Hf5Al2C3 (R-3m)
functional: PET-MAD-S 1.6 (machine-learned potential)
formation energy: -0.87 eV/atom

W3Mo5 (C2/m), neutral W vacancy (next to 5 Mo and 3 W), 32-atom cell, Mo-rich
functional: DFT (PBEsol)
formation energy: 3.21 eV

hexagonal-diamond Ge (P63/mmc), (10-10) surface, 6.9 Å film, hydrogen-capped
functional: SevenNet-0 (machine-learned potential)
surface energy relative to the bulk and H2 molecules: 0.075 J/m²

InGa$_5$P$_2$As$_4$ (P3m1, #156), neutral point defect $\mathrm{V_{Ga}}$ (site 3 of 5), 36 atoms per supercell, pure elements as reference
functional: DFT (PBE)
remark: doubtful: it includes the strain energy of another functional's geometry
formation energy: 1.15 eV

Na$_2$CdPb (F$\bar{4}$3m, #216), (110) face, film thickness 10.6 Å
functional: DFT (PBE)
work function: 3.02 eV

RuIrZnSn (P4mm, #99), (110) face, film thickness 4.4 Å
functional: DFT (PBEsol)
density of states within about 0.2 eV of the Fermi level: 1.068 states/eV per atom

ordered GeS$_{0.25}$Se$_{0.25}$Te$_{0.5}$ (Pm, #6), neutral point defect $\mathrm{Se_{i}}$, -1.5% biaxial epitaxial strain on (010) (ordered-phase indexing), 32-atom simulation cell, elemental phases as reference
functional: DFT (PBEsol)
formation energy: 1.13 eV

titanium trichloride, 2D form
functional: RPBE
density of states within about 0.4 eV of the Fermi level: 0.687 states/eV per atom
spin polarisation near the Fermi level: 99.35 %
largest spin moment on one atom: 1.083 μB

SnGeSeTe (R3m), (11-20) surface, 8.5 Å film
functional: DFT (PBEsol)
remark: doubtful: it includes the strain energy of another functional's geometry
surface energy: 0.33 J/m2

CoAgAl$_2$, (110) surface slab, about 8 Å thick, orientation given in the ordered crystal's axes, with ruthenium in place of the outermost aluminum
functional: DFT (PBEsol)
mean distance to the nearest neighbour: 2.513 Å
height between the outermost atoms: 6.798 Å
distance from a replaced site to the nearest atom of the rest of the film: 2.439 Å

PtSn$_4$ (C2/c, #15), neutral point defect $\mathrm{V_{Pt}}$, 30-atom host supercell, Sn-rich regime
functional: DFT (PBEsol)
formation energy: 0.55 eV

SnPb3Se2Te2 (C2/m), (100) surface, 21.6 Å film
functional: DFT (PBE)
ionization potential: 3.86 eV

Pt$_3$TeSe$_5$ (P31m, #157), point defect $\mathrm{Ga_{Pt}}$, 1 out of 9
functional: rev-vdW-DF2
lattice constant a: 6.620 Å
lattice constant c: 5.129 Å
mean distance from the doped site to its 6 nearest neighbours: 2.617 Å
change in volume per atom: 1.106 %

LaSiGeNbO8 (I-4m2)
functional: DFT (PBEsol)
formation energy: -2.61 eV/atom

ordered Ba$_{0.5}$Sr$_{0.5}$ZrO$_3$ (Cmmm, #65)
functional: DFT (PBE)
hole mass (harmonic mean over directions): 1.285 m_e

Cs2AgBi (Cmcm)
functional: r2SCAN meta-GGA
remark: doubtful: it includes the strain energy of another functional's geometry
formation energy: -0.43 eV/atom

wurtzite AlN (P63mc), (11-20) surface, 9.3 Å film
functional: DFT (PBEsol)
surface energy: 2.43 J/m2

ordered Mg$_{0.5}$Zn$_{0.5}$O (P3m1, #156), neutral point defect $\mathrm{Mg_{Zn}}$ (site 2 of 4), calculated in a cell of 48 atoms
functional: DFT (PBE)
mean outward shift of the defect site's first shell of neighbours: -0.019 Å
largest shift of a host atom: 0.019 Å

BaZn2P2 (I4/mmm), (100) surface, 7.9 Å film
functional: optB86b-vdW
ionization potential: 3.96 eV
experiment: BaZn2P2 (I4/mmm): ionisation energy 4.9 eV (powder, photoelectron yield spectroscopy)

boron nitride (P$\bar{6}$m2, #187)
functional: HSE06@PBE
calculated smallest direct gap: 5.855 eV
experiment: BN (hexagonal (h-BN), P63/mmc): smallest direct gap 6.45 eV (film, doped, 300 K, photocurrent excitation spectroscopy)

Ta$_2$NbC$_3$ (I4/mmm, #139), (001) face, film thickness 6.7 Å
functional: DFT (PBEsol)
work function: 3.59 eV

Mn (Fm-3m), (111) surface, 14.2 Å film
functional: revPBE
remark: doubtful
calculated band gap: 0.00 eV
experiment: bulk Mn (phase not stated): band gap 0 eV (a metal, no gap)

Sr$_5$Al$_9$ (R$\bar{3}$m, #166)
functional: LAK
remark: doubtful: it includes the strain energy of another functional's geometry
formation energy: -0.28 eV/atom

orthorhombic InS (Pnnm)
functional: optB86b-vdW
remark: doubtful: the k-points may have missed a band edge, or a crossing of bands
calculated widest gap near the Fermi level: 1.072 eV
calculated gap between filled and empty levels: 1.072 eV
experiment: band gap 2.07 eV (orthorhombic, 4.2 K)